Na2GeSe3 (P21/c): calculated and measured properties

Band gap. Calculations give 2.17 eV with DFT-r2SCAN, 3.28 eV with DD-r2SCANH with spin-orbit coupling, 2.67 eV with DFT-HSE06 and 2.16 eV with r2SCAN+rVV10. In the lab it is 2.6 eV (absorption edge in optical transmission).